Calculated properties

TiFe5 [F-43m, #216] was studied in HSEsol (remark: doubtful), where its calculated E_gap equals 0.00 eV. WTiO4 [I41md] was studied in r2SCAN+rVV10 (remark: doubtful: it includes the strain energy of another functional's geometry), where its formation enthalpy equals -2.67 eV/atom. Within DFT (r2SCAN), cubic cesium lead chloride (under biaxial strain of -0.5% in the (001) plane) is found to have a volume of 36.1 A^3/atom. As measured, unstrained CsPbCl3 (Pm-3m) has a volume of 35.22 Å³/atom (diffraction). Within DFT (r2SCAN), niobium digermanide [I4/mmm, #139] is found to have a unit-cell parameter a of 3.387 angstrom, a cell length c of 8.506 angstrom, a crystallographic density Dx of 8.106 g cm⁻³, a mean nearest-neighbor separation of 2.770 angstrom, a shortest Ge–neighbor distance in the first coordination shell of 2.770 angstrom and a longest Ge–X distance (X = first-shell neighbor) of 2.861 angstrom. When NbGe2 (CrSi2 type, P6222) is measured, the density is 8.295 g/cm³ (X-ray density). Within DFT (r2SCAN), CrCu4 [I4/m, #87] is found to have a magnetic moment of 0.71 Bohr magnetons per atom. Ga2AlAs2P [Imm2] was studied in PET-MAD-S 1.6 (machine-learned potential), where its Debye characteristic temperature from elastic data equals 369.0 K. Within hybrid DFT (HSE06), BaBiO3 [Pm-3m] (at 8 GPa) is found to have a calculated E_gap of 0.00 eV. gahnite (zinc aluminate) (under biaxial strain of +1.2% in the (111) plane) was studied in DFT-PBEsol, where its electron band mass equals 0.33 m_0. Within DFT-PBEsol, Ir4Cd3Si [I4/mmm, #139] is found to have a volume of 15.3 A^3/atom. Within DFT (r2SCAN), Li2ZnSiS2Te2 [C2, #5] is found to have a median photon energy hν for optical transitions of 5.765 eV. Within GW (G₀W₀@PBE), silver tetrachloroaurate [C2/m, #12] (+4.5% [001] uniaxial strain) is found to have a calculated E_gap of 2.60 eV. ordered Si0.5Sn0.5 [P-3m1, #164] was studied in AM05, where its lowest optical-branch frequency at the BZ center (negative for an imaginary mode) equals 42.95 1/cm. Within DFT (r2SCAN), TlGa3Al3Sb7 [R3m, #160] is found to have a formation enthalpy of -0.17 eV/atom. Within DFT-PBEsol, Bi6O8S [R-3] (at 7.5 GPa) is found to have a calculated minimum direct energy gap of 1.849 eV. In6CN2 [C2/m, #12] (keeping the Sc6CN2 lattice) was studied in DFT (r2SCAN), where its mean density of states in a window of roughly ±0.2 eV centred on EF equals 0.233 states/eV per atom. Within MS-PBEl, Mn2Rh3Ge [P-3m1] (at 6 GPa) is found to have a mean density of states in a window of roughly ±0.2 eV centred on EF of 0.239 states/eV per atom, a spin polarisation in the vicinity of the Fermi level of 91.52 % and a maximum local spin moment of 3.780 μ_B.